Computed values

| Formula | Symmetry | System | Functional | Remark | Result | measured |
|---|---|---|---|---|---|---|
| Pd₂Ni₂Zn₃ | R3̄m, #166 | - | GGA-PBEsol | - | density of states N(E) averaged over approximately EF ± 0.2 eV 0.509 states/eV per atom | - |
| RbCrCl3 | C2/c | - | r²SCAN+rVV10 | not the ground state | highest spin magnetic moment among all atomic sites 3.576 Bohr magnetons | - |
| Ba3CaF8 | I4/mmm | neutral Ca-on-Ba antisite (site 1 of 2), 24-atom cell, from the pure elements | PBEsol+D3 | - | E_f 0.4 eV | - |
| Y₂C | - | thin (001)-oriented layer, ~8 Å thick | r²SCAN | - | density of states N(E) averaged over approximately EF ± 0.2 eV 0.580 states/eV per atom | - |
| defect wurtzite HC₂N₃ | - | - | HSE06 | - | a-axis lattice constant 7.605 Å; b 4.471 Å; c lattice constant 4.018 Å | a = 7.618, b = 4.483, c = 4.038 Å (powder, synchrotron X-ray diffraction, on the paper's own axes) |
| HfRhPtAl | I4̄m2, #119 | point defect Ta_Hf, on 1 of 8 sublattice sites | r²SCAN+SOC | doubtful: it includes the strain energy of another functional's geometry | substitution energy 1.3 eV | - |
| In₂Ga₂PSb₃ | P3m1, #156 | - | PET-OMat-S (machine-learned potential) | - | frequency of the lowest Γ-point optical mode (negative values denote imaginary frequencies) 29.98 cm⁻¹ | - |
| TaV₂Fe₃ | P4/mmm, #123 | - | r²SCAN | - | a-axis lattice constant 2.810 Å; c lattice constant 9.336 Å; ρ 10.14 g/cm³; average nearest-neighbor distance 2.441 Å; shortest interatomic contact 2.348 Å | - |